First-principles data

Compound; Symmetry; Case; measured; Method; Result
AgMgI₃; R3̄; -; -; DD-RSH-CAM; calculated smallest direct gap 4.623 eV
Lu3CuO6; P-1; +3% uniaxial strain along [100], other dimensions held; -; GGA-PBEsol; calculated smallest direct gap 0.821 eV
AuKCsP; P2₁/m; P = 1 GPa; -; HSE; calculated smallest direct gap 1.350 eV
beta-Ga₂O₃; -; -; smallest direct gap 4.76 eV (β, monoclinic); evGW0@r2SCAN; calculated smallest direct gap 4.753 eV
MgGeN₂; P6₃/mmc; -; MgGeN2 (Pna21): band gap 4.28 eV (film, optical transmittance); HSE; "calculated smallest direct gap 1.327 eV; hole mass (harmonic mean over directions) 1.019 m_e"
ZrAuIn; F-43m; -0.75% biaxial strain in the (111) plane; -; r²SCAN; calculated smallest direct gap 0.717 eV
Ra₂AsI; R3̄m; ε = -3% along [112̄0], all other strain components zero; -; DD-r2SCANH; calculated smallest direct gap 2.292 eV
β-GaSe; -; +1% equibiaxial strain in (101̄0); unstrained GaSe (P63/mmc): smallest direct gap 1.97 eV (powder, diffuse reflectance); rVV10; calculated smallest direct gap 0.373 eV